Computed values

Q: What does r2SCAN meta-GGA give for the lanthanum nickel palladium antimonide La2NiPd4Sb3 in P-4m2?
A: The unscreened plasma frequency is 2.69 eV, the root-mean-square Fermi velocity is 3.30 ×10⁵ m/s, the ρ_0λ product is 26.0 ×10⁻¹⁶ Ω m², the ω_p,min is 1.61 eV, the largest principal plasma frequency is 3.09 eV and the ρ × λ (best axis) is 20.3 ×10⁻¹⁶ Ω m².

Q: What does r2SCAN meta-GGA give for intermetallic MgRu5Al6 in Immm?
A: The interband ε_2 at 3 eV is 11 and the interband ε_2 at 5 eV is 6.7.

Q: What does r2SCAN meta-GGA give for the 99Ru Mössbauer spectrum of ruthenium gallium phosphide Ru2GaP in P4/mmm?
A: The Ru isomer shift δ (vs. Ru metal) is -0.59 mm/s, the Ru quadrupole coupling constant is 0.10 mm/s, the V_zz at the Ru nucleus is 1.29 ×10²¹ V/m² and the Ru quadrupolar asymmetry parameter η_Q is 0.00.

Q: What does r²SCAN+U give for Sr2CoSnO6 in P4/mmm?
A: The occupation n_3d per Co atom is 6.7, the barycentre of the filled part of the Co 3d band referenced to the Fermi energy is -5.31 eV, the occupation n_5s per Sn atom is 0.5, the barycentre of the filled part of the Sn 5s band referenced to the Fermi energy is -7.76 eV, the occupation n_5p per Sn atom is 0.9 and the barycentre of the filled part of the Sn 5p band referenced to the Fermi energy is -4.95 eV.

Task: estimate the r2SCAN meta-GGA result for intermetallic Ru2AlSn in Fm-3m.
Answer: K_0 216 GPa

Q: What does r2SCAN meta-GGA give for B20 PdGa?
A: The small-sphere absorption in water over the 400–700 nm range is 15 μm²/μm³ and the small-sphere absorption in water over the 700–1350 nm range is 6.1 μm²/μm³.

Q: What does r²SCAN+rVV10 give for Tl3ThNp2Te6 in C2/m?
A: The barycentre of the filled part of the Te 5p band referenced to the Fermi energy is -3.58 eV.

Q: What does r²SCAN+U give for the bismuth gallium chromium oxide BiGa2CrO6 in C2/c?
A: The size of the Ga NMR quadrupolar coupling C_Q is 27.1 MHz, the highest ν_NQR(Ga) is 13.8 MHz, the V_zz at the Cr nucleus is -2.01 ×10²¹ V/m², the Cr quadrupolar asymmetry parameter η_Q is 0.40, the size of the Cr NMR quadrupolar coupling C_Q is 7.29 MHz and the highest ν_NQR(Cr) is 3.74 MHz.

Task: estimate the r2SCAN meta-GGA result for the titanium molybdenum gold carbide Ti4Mo2Au3C3 in C2/c.
Answer: minimum molybdenum–carbon bond distance d_min 2.04 angstrom, minimum titanium–carbon bond distance d_min 2.09 angstrom and minimum titanium–gold bond distance d_min 2.83 angstrom

Q: What does r²SCAN+rVV10 give for RbGeBr2F in P21/m?
A: The occupation n_4p per Rb atom is 6.0, the VBM-referenced center of mass of the occupied Rb 4p partial DOS is -9.45 eV, the occupation n_4s per Ge atom is 1.7, the VBM-referenced center of mass of the occupied Ge 4s partial DOS is -5.09 eV, the occupation n_4p per Ge atom is 1.3 and the VBM-referenced center of mass of the occupied Ge 4p partial DOS is -2.68 eV.

Task: estimate the r2SCAN meta-GGA result for CaZrFe4Si4 in P4/mmm.
Answer: interband ε_2 at 0.5 eV 54, interband ε_2 at 0.75 eV 42, interband ε_2 at 1 eV 33, interband ε_2 at 1.25 eV 28, interband ε_2 at 1.5 eV 24 and interband ε_2 at 2 eV 16

Q: What does r²SCAN+rVV10 give for Ba2InBi4 in I4/mmm?
A: The shear modulus is 22.3 GPa, the tensile modulus is 55.9 GPa, the Poisson's ratio is 0.25, the ρ_calc is 7.99 g/cm3, the bulk modulus is 37.9 GPa and the universal elastic anisotropy index is 0.23.

Task: estimate the r2SCAN meta-GGA result for CoRhPt2 in Cmmm.
Answer: average Bader volume of Co 10.2 Å^3, average Bader volume of Rh 13.5 Å^3 and average Bader volume of Pt 16.2 Å^3

Task: estimate the r²SCAN+U shifted to the HSE06 gap result for SrV13O18 in P1.
Answer: refractive index n for 589 nm light polarised at 31° to the c axis 3.16, real part of the refractive index at 589 nm with the electric field 19° off the a axis 2.81 and n (λ = 589 nm, E at 36° to b) 4.59

Q: What does HSE06 hybrid DFT give for SrV(AsO4)2 in C2/m?
A: The largest sphere-integrated V moment magnitude is 0.79 μB.

Task: estimate the r2SCAN meta-GGA result for the yttrium gallium germanide Y5Ga2Ge in I4/mcm.
Answer: small-sphere absorption in water over the 400–700 nm range 22 μm²/μm³ and small-sphere absorption in water over the 700–1350 nm range 5.4 μm²/μm³

Q: What does r²SCAN + spin-orbit coupling give for Sn3GeSe4 in Pm?
A: The electronic band gap at the r2SCAN+SOC level is 0.76 eV.

Q: What does r2SCAN meta-GGA give for the 193Ir Mössbauer spectrum of V2RuIr in P21/m?
A: The Ir isomer shift δ (vs. Ir metal) is 1.38 mm/s.

Q: What does r2SCAN meta-GGA give for Ti6IrGe2 in P-62m?
A: The magnetic moment is 0.00 μ_B/atom.

Task: estimate the r²SCAN+rVV10 result for intermetallic HgIn2Bi in Fm-3m.
Answer: CIELAB lightness 88, CIE a* -2, b* value -4 and chroma C* 5

Q: What does r²SCAN+U give for MnCrTi3(PO4)6 in P1?
A: The hole effective mass at 18° from the b axis is 6.0 m0, the hole mass along an axis tilted 15° from [111] is 13 m0 and the hole mass along an axis tilted 13° from [1−1−1] is 39 m0.

Q: What does r2SCAN meta-GGA give for Zr6GaBi in Pm-3?
A: The volume is 22.0 Å3/atom.

Task: estimate the r2SCAN meta-GGA result for Ti4CAs2P in P-3m1.
Answer: PDOS(E_F) of titanium 3d orbitals per eV per atom of Ti 0.86, PDOS(E_F) of carbon 2p orbitals per eV per atom of C 0.066, PDOS(E_F) of arsenic 4s orbitals per eV per atom of As 0.007, PDOS(E_F) of arsenic 4p orbitals per eV per atom of As 0.13 and PDOS(E_F) of phosphorus 3p orbitals per eV per atom of P 0.065

Task: estimate the r²SCAN+rVV10 result for C11H18CdO10 in P-1.
Answer: single-crystal elastic constant C44 8.8 GPa, single-crystal elastic constant C55 15.0 GPa, single-crystal elastic constant C66 7.3 GPa, single-crystal elastic constant C14 -4.0 GPa, single-crystal elastic constant C15 -4.7 GPa and single-crystal elastic constant C16 1.2 GPa

Task: estimate the r2SCAN meta-GGA result for the rubidium zinc oxide Rb6Zn2O5 in C2/m.
Answer: heat of formation -1.36 eV per atom

Task: estimate the r2SCAN meta-GGA result for the silver hafnium sulfide AgHf4S8 in F-43m.
Answer: average partial charge on silver by Bader partitioning 0.50 e, average partial charge on hafnium by Bader partitioning 2.20 e and average partial charge on sulfur by Bader partitioning -1.16 e

Task: estimate the r²SCAN+rVV10 result for KDy(C2O4)(SO4)·H2O in P21/c.
Answer: volume 11.4 Å3/atom
As measured, KDy(C2O4)(SO4)·H2O (P21/c) has a volume of 12.27 Å³/atom (273 K, diffraction).

Q: What does r2SCAN meta-GGA give for γ-zirconium monohydride?
A: The occupation n_4d per Zr atom is 3.1, the barycentre of the filled part of the Zr 4d band referenced to the Fermi energy is -2.00 eV, the occupation n_1s per H atom is 1.1 and the barycentre of the filled part of the H 1s band referenced to the Fermi energy is -6.15 eV.

Task: estimate the r²SCAN+rVV10 result for TlLaGeS4 in P21/m.
Answer: electron effective mass along [010] 0.50 m0, electron mass 9° off the [10−1] direction 0.64 m0 and electron mass 6° off the [101] direction 1.2 m0

Task: estimate the r2SCAN meta-GGA result for Ru3AlGe2 in Cmmm.
Answer: CIELAB lightness 70, CIE a* 0.00, b* value -9 and chroma C* 9

Task: estimate the r²SCAN+rVV10 result for UAsTe in P4/nmm (remark: metallic, and in good metals electrons carry most of the heat).
Answer: ratio of bulk to shear moduli (K/G) 1.74, P-wave velocity V_P 3.72 km s⁻¹, transverse speed of sound 2.12 km s⁻¹, mean acoustic wave velocity 2.36 km s⁻¹, Θ_D 238 K and minimum lattice thermal conductivity κ_min 0.51 W m⁻¹ K⁻¹

Q: What does r²SCAN + spin-orbit coupling give for the rubidium lead bromide RbPb2Br5 in I4/mcm?
A: The electronic band gap at the r2SCAN+SOC level is 2.77 eV.
Measurements on it find an optical gap of 3.51 eV (tetragonal layered, powder, optical absorption spectroscopy).